DFT results

CoCuCrS$_{4}$ (P222, No. 16) by BEEF-vdW => mean atomic volume 22.2 Å³ per atom
Mg2Cd2HgTe5 (Imm2), -0.8% biaxial strain in the (100) plane by DFT-PBEsol => mean atomic volume 33.6 Å³ per atom
KNaCdO2 (C2/m) by MACE-MPA-0 (machine-learned potential) => mean atomic volume 18.0 Å³ per atom
InGaAl2P4 (P-4m2) by DFT (r2SCAN) => mean atomic volume 21.7 Å³ per atom
Ti$_{4}$GaC$_{2}$Se (P$\bar{6}$m2, No. 187) by DFT-PBEsol => mean atomic volume 13.2 Å³ per atom
alpha-copper indium diselenide, under biaxial strain of +0.8% in the (110) plane by r2SCAN0 => mean atomic volume 24.6 Å³ per atom [measured: unstrained CuInSe2 (I-42d): volume 24.30 Å³/atom (293 K, diffraction)]
LiCa$_{2}$PO (P4/mmm, No. 123) by DFT-PBEsol => mean atomic volume 16.8 Å³ per atom
Sr$_{2}$CaSe$_{3}$ (P$\bar{3}$m1, No. 164) by DFT (r2SCAN) => mean atomic volume 29.3 Å³ per atom
antifluorite potassium telluride, +3% [001] uniaxial strain by WC => mean atomic volume 45.2 Å³ per atom [measured: unstrained K2Te (Fm-3m): volume 46.50 Å³/atom (diffraction)]
WSnO$_{4}$ (Pnna, No. 52), under biaxial strain of +1.5% in the (001) plane by DFT-PBEsol => mean atomic volume 13.8 Å³ per atom [measured: unstrained WSnO4 (Pnna): volume 13.65 Å³/atom (diffraction)]
IrSnSe$_{4}$ (C2/m, No. 12), under biaxial strain of -0.8% in the (100) plane by r2SCAN+D3(BJ) => mean atomic volume 22.9 Å³ per atom
IrRh$_{3}$ (I4/mmm, No. 139) by optB88-vdW => mean atomic volume 14.2 Å³ per atom
spinel magnesium orthosilicate, under biaxial strain of -3.6% in the (001) plane by MACE-MPA-0+D3(BJ) (machine-learned potential) => mean atomic volume 9.1 Å³ per atom [measured: unstrained Mg2SiO4 (Fd-3m): volume 9.36 Å³/atom (diffraction)]
ZrScAg$_{8}$ (P4/m, No. 83) by WC => mean atomic volume 17.4 Å³ per atom
In$_{4}$GeS$_{3}$ (I4/mmm, No. 139), +2% [100] uniaxial strain by HSE12 => mean atomic volume 22.2 Å³ per atom
Be$_{2}$Zn$_{3}$SSe$_{4}$ (R3m, No. 160) by DFT-PBEsol => mean atomic volume 19.5 Å³ per atom
ScTi$_{3}$Ag$_{4}$ (I4mm, No. 107) by r2SCAN+SOC => mean atomic volume 17.6 Å³ per atom
CaPdAg$_{4}$ (F$\bar{4}$3m, No. 216), under biaxial strain of -0.5% in the (111) plane by SCAN+rVV10 => mean atomic volume 18.6 Å³ per atom
Ta$_{5}$V (P4/mmm, No. 123) by DFT-PBEsol => mean atomic volume 16.9 Å³ per atom
TlSbF$_{4}$ (C2, No. 5) by DFT-PBEsol => mean atomic volume 19.5 Å³ per atom [measured: TlSbF4 (P21/c): volume 18.04 Å³/atom (diffraction)]
ScClI$_{2}$ (Cm, No. 8) by PET-OMat-S+D3(BJ) (machine-learned potential) => mean atomic volume 40.0 Å³ per atom
ordered Sn$_{0.25}$Si$_{0.25}$Ge$_{0.5}$ (P3m1, No. 156), at a pressure of 1.5 GPa by PBEsol+SOC => mean atomic volume 24.4 Å³ per atom
stannite Cu2MnSnS4 (I-42m) by hybrid DFT (HSE06) => mean atomic volume 20.8 Å³ per atom
hexagonal diamond silicon (P6$_{3}$/mmc, No. 194), under biaxial strain of +2% in the (11$\bar{2}$0) plane by spline MEAM (force field) => mean atomic volume 20.4 Å³ per atom [measured: unstrained Si (Fd-3m): volume 20.02 Å³/atom (300 K, diffraction)]